Computed values

We ran optB88-vdW on a 2D sheet of 3R-molybdenum diselenide (space group R3m, rhombohedral) (2-layer slab) and found that its calculated energy band gap is 1.11 eV. In the lab, MoSe2 (3-layer polytype, R3m) shows an optical gap of 1.4 eV (nanostructure, 2 layers, 4 K, photoluminescence).